Task: estimate the PW91 result for InGaNSb (R3m) (remark: without LO-TO splitting).
Answer: highest phonon wavenumber at q = 0 (without LO–TO splitting) 510 1/cm

Q: What does rev-vdW-DF2 give for SnZnSSe (R3m) (remark: without LO-TO splitting)?
A: The highest phonon wavenumber at q = 0 (without LO–TO splitting) is 323 1/cm.

Q: What does PET-MAD-S 1.6+D3(BJ) (machine-learned potential) give for Y₂Sc₂InN₅ (C2/m) (remark: without LO-TO splitting)?
A: The highest phonon wavenumber at q = 0 (without LO–TO splitting) is 602 1/cm.

Task: estimate the MACE-MPA-0 (machine-learned potential) result for TaNb₃O₈ (Cmmm) (remark: without LO-TO splitting).
Answer: highest phonon wavenumber at q = 0 (without LO–TO splitting) 628 1/cm

Q: What does PET-OMat-S (machine-learned potential) give for FeCo₄ (C2/m) (remark: without LO-TO splitting)?
A: The highest phonon wavenumber at q = 0 (without LO–TO splitting) is 265 1/cm.

Q: What does DFT (PBEsol) give for SrCdSbF (P4/nmm) (remark: without LO-TO splitting)?
A: The highest phonon wavenumber at q = 0 (without LO–TO splitting) is 234 1/cm.

Task: estimate the MACE-MPA-0 (machine-learned potential) result for CoNiB (Fmmm) (remark: without LO-TO splitting).
Answer: highest phonon wavenumber at q = 0 (without LO–TO splitting) 511 1/cm

Task: estimate the DFT (PBE) result for CdMnSe2 (R3m) (remark: without LO-TO splitting).
Answer: highest phonon wavenumber at q = 0 (without LO–TO splitting) 205 1/cm

Task: estimate the DFT (PBEsol) result for Sc₂InGaO₆ (P3̄m1) (remark: without LO-TO splitting).
Answer: highest phonon wavenumber at q = 0 (without LO–TO splitting) 655 1/cm

Task: estimate the SevenNet-l3i5 (machine-learned potential) result for HfMoN₂ (P6̄m2) (remark: without LO-TO splitting).
Answer: highest phonon wavenumber at q = 0 (without LO–TO splitting) 538 1/cm

Q: What does DFT (PBEsol) give for RuWO₅ (Amm2) (remark: without LO-TO splitting)?
A: The highest phonon wavenumber at q = 0 (without LO–TO splitting) is 908 1/cm.

Q: What does PET-OMat-S (machine-learned potential) give for HfZr2N3 (P-3m1) (remark: without LO-TO splitting)?
A: The highest phonon wavenumber at q = 0 (without LO–TO splitting) is 508 1/cm.

Q: What does PET-MAD-S 1.6 (machine-learned potential) give for Ti₂NbN₃ (I4/mmm) (remark: without LO-TO splitting)?
A: The highest phonon wavenumber at q = 0 (without LO–TO splitting) is 566 1/cm.

Q: What does PET-OMat-S (machine-learned potential) give for Mn₂RuGe (Ama2) (remark: without LO-TO splitting)?
A: The highest phonon wavenumber at q = 0 (without LO–TO splitting) is 282 1/cm.

Q: What does DFT (PBEsol) give for InGaAlAs₃ (P3m1) (remark: without LO-TO splitting)?
A: The highest phonon wavenumber at q = 0 (without LO–TO splitting) is 359 1/cm.

Q: What does PET-MAD-S 1.6 (machine-learned potential) give for In₂GaAl₂Sb₅ (R3m) (remark: without LO-TO splitting)?
A: The highest phonon wavenumber at q = 0 (without LO–TO splitting) is 317 1/cm.

Q: What does PET-OMat-S (machine-learned potential) give for TiRuNiAl (P4mm) (remark: without LO-TO splitting)?
A: The highest phonon wavenumber at q = 0 (without LO–TO splitting) is 390 1/cm.

Task: estimate the DFT (LDA) result for TiNbMo₂ (Imm2) (remark: without LO-TO splitting).
Answer: highest phonon wavenumber at q = 0 (without LO–TO splitting) 273 1/cm

Q: What does PET-OMat-S (machine-learned potential) give for ZnSiPAs (Cc) (remark: without LO-TO splitting)?
A: The highest phonon wavenumber at q = 0 (without LO–TO splitting) is 461 1/cm.

Q: What does PET-MAD-S 1.6 (machine-learned potential) give for V₂N (divanadium nitride) (I4₁/amd) (remark: without LO-TO splitting)?
A: The highest phonon wavenumber at q = 0 (without LO–TO splitting) is 727 1/cm.

Task: estimate the SevenNet-l3i5 (machine-learned potential) result for TaNbCP (P6̄m2) (remark: without LO-TO splitting).
Answer: highest phonon wavenumber at q = 0 (without LO–TO splitting) 487 1/cm

Q: What does PET-OMat-S (machine-learned potential) give for LiZrSiP (P4/nmm) (remark: without LO-TO splitting)?
A: The highest phonon wavenumber at q = 0 (without LO–TO splitting) is 498 1/cm.

Task: estimate the MACE-MPA-0+D3(BJ) (machine-learned potential) result for In₄Se₃S (C2/m) (remark: without LO-TO splitting).
Answer: highest phonon wavenumber at q = 0 (without LO–TO splitting) 268 1/cm

Task: estimate the MACE-MPA-0 (machine-learned potential) result for TaGaAs (C2) (remark: without LO-TO splitting).
Answer: highest phonon wavenumber at q = 0 (without LO–TO splitting) 199 1/cm

Task: estimate the DFT (LDA) result for Y2ScInN4 (R-3m) (remark: without LO-TO splitting).
Answer: highest phonon wavenumber at q = 0 (without LO–TO splitting) 594 1/cm

Q: What does DFT (PBEsol) give for In₂AlPSb₂ (Cm) (remark: without LO-TO splitting)?
A: The highest phonon wavenumber at q = 0 (without LO–TO splitting) is 406 1/cm.

Task: estimate the MACE-MPA-0 (machine-learned potential) result for NiRhCuAl (Pmm2) (remark: without LO-TO splitting).
Answer: highest phonon wavenumber at q = 0 (without LO–TO splitting) 294 1/cm

Q: What does SevenNet-0 (machine-learned potential) give for CuGaS2 (P3m1) (remark: without LO-TO splitting)?
A: The highest phonon wavenumber at q = 0 (without LO–TO splitting) is 372 1/cm.
As measured, CuGaS2 (chalcopyrite, I-42d) has a highest zone-centre phonon of 372 cm⁻¹ (Raman spectroscopy).

Q: What does DFT (PBE) give for HfTiS₄ (Pc) (remark: without LO-TO splitting)?
A: The highest phonon wavenumber at q = 0 (without LO–TO splitting) is 379 1/cm.

Q: What does DFT (PBEsol) give for Ti₄CoAlN₂ (P6̄m2) (remark: without LO-TO splitting)?
A: The highest phonon wavenumber at q = 0 (without LO–TO splitting) is 598 1/cm.

Task: estimate the MACE-MPA-0 (machine-learned potential) result for Ag₂Ni₃Sn₂ (C2/m) (remark: without LO-TO splitting).
Answer: highest phonon wavenumber at q = 0 (without LO–TO splitting) 199 1/cm

Q: What does PET-MAD-S 1.6 (machine-learned potential) give for Ag2CuSn (P21/m) (remark: without LO-TO splitting)?
A: The highest phonon wavenumber at q = 0 (without LO–TO splitting) is 167 1/cm.